DFT results

At the r²SCAN+U level, Cr3O10V2 (space group P2_1/c) shows a density of 4.73 g/cm³, a formation energy with respect to competing phases of 38 meV atom⁻¹ and a total density of states (TDOS) at E_F of 0.14 per eV per atom. At the r2SCAN level, GeTi3 (space group Cmcm) shows a density of 5.60 g/cm³, a formation energy with respect to competing phases of 47 meV atom⁻¹, an E_coh per atom of 4.94 eV atom⁻¹ and a total density of states (TDOS) at E_F of 0.61 per eV per atom. According to r²SCAN+rVV10, Na3AsS3 (sodium thioarsenite) (space group R3c) has a calculated band-gap energy of 2.46 eV. Experimentally, K2PdP2 (Cmcm) has a volume of 26.05 Å³/atom (diffraction). At the r2SCAN level, K2PdP2 (space group Cmcm) (no spin) shows an atomic volume of 27.0 Å³ per atom. According to r2SCAN, a (101)-oriented surface of PPdZr (space group Pnma) has a surface formation energy of 1.65 J/m². In the lab, CdSiP2 (I-42d) shows a band gap of 2.1 eV (chalcopyrite, 77 K, pseudodirect). At the HSEsol level, CdSiP2 (cadmium silicon phosphide) (space group I-42d) shows a calculated band-gap energy of 1.90 eV. At the r²SCAN+U level, LaVO3 (lanthanum vanadite) (space group I4/mcm) shows a magnetic moment per atom of 0.00 Bohr magnetons per atom. At the r2SCAN level, BeGa2S4 (space group I-4) shows an atomic volume of 19.2 Å³ per atom. According to rev-vdW-DF2, LiS2Sb (space group R-3m) has a formation enthalpy of -0.73 eV atom⁻¹. At the r2SCAN level, O6Sc2YYb (space group Pmc2_1) shows a density of 6.14 g/cm³, a formation energy with respect to competing phases of 34 meV atom⁻¹ and an E_coh per atom of 6.86 eV atom⁻¹. At the PBE level, H3B7O9 (space group C2) shows an atomic volume of 27.4 Å³ per atom. At the r²SCAN+U level, AuF6FeK2 (space group I4/mmm) shows a formation enthalpy of -2.35 eV atom⁻¹. At the r²SCAN+rVV10 level, Au2NaO4Rb (space group Cmmm) shows an atomic volume of 17.1 Å³ per atom. According to r2SCAN, AsKO5Tc (space group C2/c) has a formation enthalpy of -1.65 eV atom⁻¹. At the r²SCAN+U level, BeFeF5 (space group Cmc21) shows a magnetic moment per atom of 0.00 Bohr magnetons per atom. At the r²SCAN+rVV10 level, As2CuLu (space group P4/nmm) shows a magnetic moment per atom of 0.00 Bohr magnetons per atom. At the r²SCAN+rVV10 level, O4Pb5S (space group P2_1/m) shows a density of 8.83 g/cm³, a formation energy with respect to competing phases of 23 meV atom⁻¹ and an E_coh per atom of 4.13 eV atom⁻¹. At the diffusion Monte Carlo on cohesion (with LDA's fixed nodes) level, BClH5N (space group Cmc2_1) shows an atomisation energy per atom calculated with diffusion QMC of 3.54 eV atom⁻¹. According to r²SCAN+rVV10, Tl2Ag2ZrSe4 (space group C2/m) has a magnetic moment per atom of 0.00 Bohr magnetons per atom. At the r²SCAN+rVV10 level, H5LiO6Te (space group P1) shows a density of 3.46 g/cm³, a formation energy with respect to competing phases of 32 meV atom⁻¹ and an E_coh per atom of 3.75 eV atom⁻¹. Experimentally, NiO (Fm-3m) has a volume of 9.12 Å³/atom (diffraction). At the PBE level, NiO (nickel(II) oxide) (space group Fm-3m) shows an atomic volume of 9.2 Å³ per atom. According to PBE, Co3NbSb3V2 (space group Imm2) has a magnetic moment per atom of 0.33 Bohr magnetons per atom. According to r2SCAN, BaMoO6Ra2 (space group I4/m) has a formation enthalpy of -2.73 eV atom⁻¹. At the r²SCAN+U+rVV10 level, Cl4CsTi (space group Cmcm) shows a formation enthalpy of -2.03 eV atom⁻¹. At the r²SCAN+rVV10 level, BCsSe3Sn (space group Cc) shows an atomic volume of 29.5 Å³ per atom. At the r2SCAN level, Al3CoMn6 (space group R-3m) shows a bulk modulus of 90 GPa. At the r2SCAN level, M'-gadolinium tantalate (species: Ge, start: crystal) shows an energy released by reaction with elemental solid Ge of 0 eV per Ge atom and a mass of Ge taken up in step 1 relative to initial sample mass of 0.0 %. At the HSE06 level, Li2BeF4 (lithium tetrafluoroberyllate) (space group Pbam) shows a calculated direct band gap of 11.15 eV. At the HSE06 level, Pb2O3 (lead sesquioxide) (space group R-3) shows a calculated direct band gap of 3.07 eV. When Al4Zr5 (P63/mcm) is measured, the formation enthalpy is -468 kJ/mol (Knudsen effusion). At the r2SCAN level, Al4Zr5 (space group P6_3/mcm) shows a formation enthalpy of -0.46 eV atom⁻¹. According to HSE06, CuFe3S5 (space group P1) has an electronic band gap at the HSE06 level of 1.71 eV. According to r2SCAN, Li6AsF3 (space group Cmcm) has a formation energy with respect to competing phases of 65 meV atom⁻¹.